First-principles data

When C16H15BrN2O (P-1) is calculated with r2SCAN, the r²SCAN energy gap without spin-orbit interaction is 2.86 eV.
When RbVO2(SeO4)·3H2O (P21) is calculated with r2SCAN, the r²SCAN energy gap without spin-orbit interaction is 3.25 eV.
We ran r2SCAN on ordered Mg0.75Cd0.25Te (P-43m) and found that its r²SCAN energy gap without spin-orbit interaction is 2.45 eV. Experimentally, Mg0.75Cd0.25Te (alloy, F-43m) has a band gap of 2.8 eV (film).
When γ-Si3N4 (Fd-3m) is calculated with r2SCAN, the r²SCAN energy gap without spin-orbit interaction is 4.03 eV. When it is measured, the band gap is 5.05 eV.
When C10H14LiN5O3 (P-1) is calculated with r2SCAN, the r²SCAN energy gap without spin-orbit interaction is 3.80 eV.
When La3YV4O16 (C222) is calculated with r2SCAN, the r²SCAN energy gap without spin-orbit interaction is 3.42 eV.
We ran r2SCAN on C12H14N4O6 (P-1) and found that its r²SCAN energy gap without spin-orbit interaction is 2.81 eV.
When Ba4HfAs4 (P4_2/nmc) is calculated with r2SCAN, the r²SCAN energy gap without spin-orbit interaction is 1.07 eV.
When Pb3Bi2S6 (C2/m) is calculated with r2SCAN, the r²SCAN energy gap without spin-orbit interaction is 0.79 eV.
When KTlS3 (Cmc2_1) is calculated with r2SCAN, the r²SCAN energy gap without spin-orbit interaction is 1.08 eV.
When Sr3NbAs3O (Pnma) is calculated with r2SCAN, the r²SCAN energy gap without spin-orbit interaction is 1.47 eV.
We ran r2SCAN on Y2Ag3ScS6 (C2/m) and found that its r²SCAN energy gap without spin-orbit interaction is 1.85 eV.